anatase (titanium(IV) oxide), (110)-oriented surface, 6.7 Å film by DFT (PBEsol) → mean distance to the nearest neighbour 1.846 Å, distance between the film's outermost nuclei 5.588 Å, shortest distance between two atoms 1.786 Å
SeS3 in Im-3m by r2SCAN+D4 (remark: doubtful: the cell and its end members may not have kept one structure) → energy of mixing from Se and S in the Pm-3m structure 3.452 meV/atom
cubic zinc telluride(110) surface, 4.4 Å film by DFT (r2SCAN) → calculated smallest direct gap 2.743 eV [experiment: bulk ZnTe (cubic, F-43m): band gap = 2.26 eV (300 K)]
aluminum vanadium gallium oxide (Al6VGaO12) in R3 by SCAN (remark: doubtful: it includes the strain energy of another functional's geometry) → energy of formation -3.14 eV per atom
Ge2Sb2SeTe4 in Cm by HSE03 → calculated band gap 0.33 eV [experiment: Ge2Sb2SeTe4 (alloy, R-3m): band gap = 0.59 eV (film, FTIR reflectance and ellipsometry)]
Al-Cu compound AlCu in Pmmn, (001)-oriented surface, 10.3 Å film by EAM (force field) → surface energy 1.19 J/m²
NiAs-type magnesium telluride(10-10) surface in P63/mmc, 10.9 Å film by hybrid DFT (HSE06) → ionization potential 6.14 eV
D03 Fe3Ga in Fm-3m, (110) surface, 8.0 Å film by PW91 → calculated band gap 0.00 eV